Calculated properties

crystal	symmetry	functional	result	experiment
zinc-blende BeS	-	vdW-DF3-opt2	a-axis length 4.853 angstrom	a = 4.865 Å (sphalerite, 298 K)
orthorhombic KV2O4(IO3)3	Ima2, no. 46	MS2	a-axis length 13.780 angstrom; unit-cell edge length b 10.230 angstrom; lattice constant c 8.038 angstrom	a = 14.136, b = 10.201, c = 8.064 Å (293 K, diffraction, on the paper's own axes)